Computed values

formula	symmetry	case	functional	result	lab value
K3BAs2	C2/c, monoclinic	-	DFT-r2SCAN	shear elastic modulus 8 GPa; Young's modulus 21 GPa	-
NaBO2	R-3c, rhombohedral	-	DFT-r2SCAN	formation energy per atom -2.44 eV atom⁻¹	formation enthalpy -977 kJ/mol (298 K)
Mg2SeS	R-3m	-	AFQMC on cohesion (with the RPA's size correction)	AFQMC atomization energy per atom 3.82 eV atom⁻¹; relative correlation contribution to the cohesive energy 33 %	-
BaFe2(P2O7)2	P-1, triclinic	-	r2SCAN+U	theoretical bandgap 2.99 eV	-
Hf2CuN	Cmcm, orthorhombic	-	DFT-r2SCAN	total magnetic moment per atom 0.00 Bohr magnetons per atom	-
GdOCl	P4/nmm	-	r2SCAN+rVV10	formation energy per atom -3.47 eV atom⁻¹	formation enthalpy -981.5 kJ/mol (solution calorimetry in 1.000 N HCl)
ZrTi2Al5	I4/mmm, tetragonal	(114) facet	DFT-r2SCAN	specific surface energy 1.74 J/m^2	-
Sr3Ni4Zn4	Immm	-	DFT-r2SCAN	compression modulus 64 GPa	-